{"formula": "sinoite (Si2N2O)", "measured": "volume = 11.70 Å³/atom (diffraction)", "xc": "r²SCAN", "volume [Å³ per atom]": 11.9}
{"formula": "La3AuN3", "sg": "P4/mmm", "xc": "r2SCAN+SOC", "volume [Å³ per atom]": 18.4}
{"formula": "CsKNaLuF6", "sg": "I-4", "xc": "SG4", "volume [Å³ per atom]": 17.5}
{"formula": "Ga3Al4P6Bi", "sg": "R3m", "xc": "r²SCAN", "volume [Å³ per atom]": 21.8}
{"formula": "HfIrCu", "sg": "Cmcm", "case": "-2.25% biaxial strain in the (010) plane", "xc": "rev-vdW-DF2", "volume [Å³ per atom]": 15.9}
{"formula": "Li", "sg": "Im-3m", "measured": "volume = 21.05 Å³/atom (20 K, diffraction)", "xc": "HSE06", "volume [Å³ per atom]": 20.7}
{"formula": "Ge6S5Se", "sg": "C2/m", "xc": "r2SCAN+SOC", "volume [Å³ per atom]": 20.2}
{"formula": "Sc3AlN4", "sg": "I4/mmm", "xc": "HSE06", "volume [Å³ per atom]": 10.6}
{"formula": "GeSnSe2", "sg": "C2/m", "xc": "r²SCAN", "volume [Å³ per atom]": 24.8}
{"formula": "MgHgTe2", "sg": "I-42d", "case": "pressure: 3 GPa", "xc": "PET-OMAD-S (machine-learned potential)", "volume [Å³ per atom]": 31.7}
{"formula": "In5BAs2Sb4", "sg": "P3m1", "xc": "r²SCAN", "volume [Å³ per atom]": 30.7}
{"formula": "SrHOI", "sg": "P63mc", "xc": "r²SCAN", "volume [Å³ per atom]": 22.8}